When NbNi (space group Cmcm) is calculated with GGA-PBEsol (remark: without LO-TO splitting), the top zone-centre optical mode is 279 cm^-1. When Pd2CuIn (space group I4/mmm, No. 139) is calculated with GGA-PBEsol (remark: without LO-TO splitting), the top zone-centre optical mode is 208 cm^-1. When YGaAl3N5 (space group Imm2, No. 44) (lattice fixed to that of InGaAl3N5) is calculated with GGA-PBEsol (remark: without LO-TO splitting), the top zone-centre optical mode is 798 cm^-1. When NbMo3 (space group Immm, No. 71) is calculated with HSE03 (remark: without LO-TO splitting), the top zone-centre optical mode is 274 cm^-1. When ZrCuPdAl (space group F-43m) is calculated with GGA-PBEsol (remark: without LO-TO splitting), the top zone-centre optical mode is 252 cm^-1. We ran GGA-PBEsol on Ti4Si3Ge (space group C2/m, No. 12) (remark: without LO-TO splitting) and found that its top zone-centre optical mode is 359 cm^-1. When HgZn2CdSSe3 (space group Cm) (-0.75% biaxial strain in the (001) plane) is calculated with PET-OMat-S (machine-learned potential) (remark: without LO-TO splitting), the top zone-centre optical mode is 258 cm^-1. We ran HSE06+D3(BJ) on Ta2Se (space group P4/nmm) (+2.4% uniaxial strain along [100]) (remark: without LO-TO splitting) and found that its top zone-centre optical mode is 232 cm^-1. When Ta2HfSi6 (space group C222) is calculated with PET-OMat-S (machine-learned potential) (remark: without LO-TO splitting), the top zone-centre optical mode is 386 cm^-1. When MgY2SiN4 (space group I-42m, No. 121) is calculated with GGA-PBEsol (remark: without LO-TO splitting), the top zone-centre optical mode is 735 cm^-1. When SbNS2F6 (space group C2/m, No. 12) (pressure: 2 GPa) is calculated with HSE06+D3(BJ) (remark: without LO-TO splitting), the top zone-centre optical mode is 1585 cm^-1. When Nb2V3Fe (space group R-3m, No. 166) (-1.5% biaxial strain parallel to (0001)) is calculated with HSE06 (remark: without LO-TO splitting), the top zone-centre optical mode is 434 cm^-1. We ran optB88-vdW on Mo3In (space group P4/mmm, No. 123) (remark: without LO-TO splitting) and found that its top zone-centre optical mode is 258 cm^-1. When LiTaIrAl (space group F-43m, No. 216) is calculated with r²SCAN (remark: without LO-TO splitting), the top zone-centre optical mode is 457 cm^-1. We ran GGA-PBEsol on BeCd3S2Te2 (space group R3m, No. 160) (remark: without LO-TO splitting) and found that its top zone-centre optical mode is 574 cm^-1. We ran HSE06 on Ca3SeC3 (space group P-6m2) (-2.25% uniaxial strain along [0001], other dimensions held) (remark: without LO-TO splitting) and found that its top zone-centre optical mode is 1776 cm^-1. When In4Se3S2 (space group C2/m, No. 12) is calculated with GGA-PBEsol (remark: without LO-TO splitting), the top zone-centre optical mode is 249 cm^-1. When Ba2SnO4 (space group Pbam) is calculated with GGA-PBEsol (remark: without LO-TO splitting), the top zone-centre optical mode is 564 cm^-1. We ran r²SCAN on MgO (space group R3m, No. 160) (remark: without LO-TO splitting) and found that its top zone-centre optical mode is 625 cm^-1. In experiments on MgO (rocksalt, Fm-3m), the highest zone-centre phonon is 396 cm⁻¹ (single crystal, 300 K, infrared spectroscopic ellipsometry). When TaIrCu4 (space group F-43m, No. 216) is calculated with r²SCAN (remark: without LO-TO splitting), the top zone-centre optical mode is 398 cm^-1. We ran PET-OMAD-S (machine-learned potential) on BaLuAgSe3 (space group Cmcm) (remark: without LO-TO splitting) and found that its top zone-centre optical mode is 178 cm^-1. We ran r²SCAN on tetragonal Ag2CdI4 (space group I-42m, No. 121) (+2.4% biaxial strain parallel to (100)) (remark: without LO-TO splitting) and found that its top zone-centre optical mode is 139 cm^-1. When SrCuAgGeSSe3 (space group P1, No. 1) is calculated with MACE-MPA-0 (machine-learned potential) (remark: without LO-TO splitting), the top zone-centre optical mode is 323 cm^-1. We ran r²SCAN on rhombohedral KNbO3 (+1% biaxial strain parallel to (0001)) (remark: without LO-TO splitting) and found that its top zone-centre optical mode is 587 cm^-1. As measured, unstrained KNbO3 (R3m) has a highest zone-centre phonon of 600 cm⁻¹ (A1(TO) frequency). When SnWMoSe6 (space group Cm) (on the lattice of SnWMoS6) is calculated with rVV10 (remark: without LO-TO splitting), the top zone-centre optical mode is 309 cm^-1. When SrPAs (space group Cmcm, No. 63) is calculated with PET-OMat-S (machine-learned potential) (remark: without LO-TO splitting), the top zone-centre optical mode is 236 cm^-1. We ran EAM (force field) on FeNiCu2 (space group P4mm) (remark: without LO-TO splitting) and found that its top zone-centre optical mode is 291 cm^-1. When α-Ti is calculated with EAM (force field) (remark: without LO-TO splitting), the top zone-centre optical mode is 317 cm^-1. We ran GGA-PBEsol on Hf2Mn3Ir (space group R-3m, No. 166) (-2% biaxial strain parallel to (11-20)) (remark: not the ground state; doubtful; without LO-TO splitting) and found that its top zone-centre optical mode is 337 cm^-1. We ran GGA-PBEsol on Cu2CdGeS2Se2 (space group Fmm2, No. 42) (-2.4% biaxial strain parallel to (001)) (remark: without LO-TO splitting) and found that its top zone-centre optical mode is 342 cm^-1. We ran r²SCAN on RbCoF6 (space group R-3m, No. 166) (remark: without LO-TO splitting) and found that its top zone-centre optical mode is 676 cm^-1. We ran r²SCAN on Ba2BeN2 (space group I4/mmm, No. 139) (remark: without LO-TO splitting) and found that its top zone-centre optical mode is 1199 cm^-1.